DFT results

| Compound | Space group | System | Functional | Result | lab value |
|---|---|---|---|---|---|
| LuWO4 | P2/c | - | derived from Berry phases for the Born charges (r2SCAN+U) | maximum principal-axis Born charge Z* for W 5.94 e | - |
| LiLa3Se4 | Pm-3m | - | DFT-PBEsol | total magnetic moment per atom 0.00 Bohr magnetons per atom | - |
| Nb2BC | Cmcm | - | r2SCAN, from the optical spectrum | plasma frequency ω_p of the free electrons 4.80 eV | - |
| Heusler ScNi2Sn | Fm-3m | - | Meep, on r2SCAN | WGP ER (λ = 365 nm) 30.5 dB; WGP transmittance at 365 nm 65 % | - |
| ordered GaSb0.25P0.75 | Amm2 | - | DD-r2SCANH with spin-orbit coupling | calculated energy gap 0.85 eV | - |
| Mg3Nb2O8 | Cmce | - | DFT-r2SCAN | shear modulus of elasticity 61 GPa; Young modulus 154 GPa | - |
| La2Rh2Zn | C2/c | - | r2SCAN+rVV10 | density 8.42 g cm⁻³; energy relative to competing phases 18 meV per atom; crystal binding energy relative to isolated atoms 5.06 eV atom⁻¹; density of states at the Fermi level 0.52 per eV per atom | - |
| Ni3PdSi4 | P2_1/m | - | DFT-r2SCAN | minimum over directions of the r2SCAN phonon-limited resistivity ρ at 300 K 12.20 micro-ohm cm | - |
| gamma-ZrH | P42/mmc | - | DFT-r2SCAN | ΔE_f -0.49 eV atom⁻¹ | - |
| ordered LiTa0.75Nb0.25O3 | R3 | - | DFT-HSE06 | total magnetic moment per atom 0.00 Bohr magnetons per atom | - |
| La5Si3O | I4/mcm | - | DFT-r2SCAN | maximum atomic magnetic moment μ_max 0.22 Bohr magnetons; saturation magnetization 0.05 T; modulus of the electron spin polarization P(E_F) 47 % | - |
| Cu6Zn3As4S12 | P1 | - | r2SCAN+rVV10 | density 4.45 g cm⁻³; energy relative to competing phases 33 meV per atom; crystal binding energy relative to isolated atoms 3.59 eV atom⁻¹ | Cu6Zn3As4S12 (nowackiite, R3): density 4.3 g/cm³ (single crystal, calculated from cell, X-ray) |
| Ca2CdAs2 | Cmc2_1 | - | HSE06+D3 | calculated smallest valence-to-conduction band separation at the same k-point 1.60 eV; calculated electronic band gap E_g with SOC included 1.43 eV; density 4.79 g cm⁻³; energy relative to competing phases -40 meV per atom | band gap 1.0 eV (UV/vis absorption) |
| PdSiS3 | C2/m | - | Meep, on r2SCAN with the gap of HSE06 | WGP ER (λ = 365 nm) 4.4 dB; WGP transmittance at 365 nm 89 % | - |
| Hf3TiSn4O12 | Pm | - | r2SCANh | ΔE_f -2.64 eV atom⁻¹ | - |
| SrWN3 | P21/c | (121) surface | r2SCAN+rVV10 | surface energy per unit area 1.20 J/m^2 | - |